Computed values

orthorhombic InGaS3 (space group Cmc2_1, no. 36)
functional: rev-vdW-DF2
theoretical minimum direct band gap: 1.654 eV
observed: InGaS3 (P61): band gap = 2.73 eV (imaging spectroscopic ellipsometry)